DFT results

We ran r2SCAN on InCdLiSe3 [Cm] and found that its d_min(Se–first shell) is 2.505 Å and its longest Se bond length in the first coordination shell is 2.699 Å.
We ran r2SCAN on ZnMg2S3 [P6_3/mcm] and found that its formation energy from the elements is -1.39 eV per atom.
When SiGe5P6 [Cm] is calculated with r²SCAN+D3(BJ), the wavenumber of the lowest-lying optical phonon at the Brillouin zone centre (negative if imaginary) is 82.31 1/cm.
When SrCu2GaSn [Imm2] is calculated with PBEsol, the average DOS within approximately ±0.2 eV of the Fermi level is 0.484 states/eV per atom, the G_VRH is 31.31 GPa, the modulus of elasticity (Hill average) is 81.75 GPa, the Hill-averaged Poisson ratio is 0.305, the vL (polycrystal) is 4.071 km/s and the aggregate shear-wave velocity VS is 2.155 km/s.
We ran LCBOP (force field) on C [Fd-3m] (+1.5% shear strain between [110] and [001]) and found that its E(ε) − E(0) is 2.332 meV per atom and its σ_shear is 8.976 GPa.
In experiments on Mg0.5Zn0.5O (alloy), the band gap is 4.5 eV (film). We ran HSE06 on ZnMgO2 [C222] and found that its calculated energy gap is 3.73 eV.
We ran OFR2 on AlTi [P4/mmm] and found that its V/N is 16.4 Å³ per atom.
Experimentally, Zn2SiO4 (R-3) has a volume of 12.42 Å³/atom (diffraction). We ran r²SCAN+D4 on Zn2SiO4 [Cmc2_1] and found that its V/N is 8.9 Å³ per atom.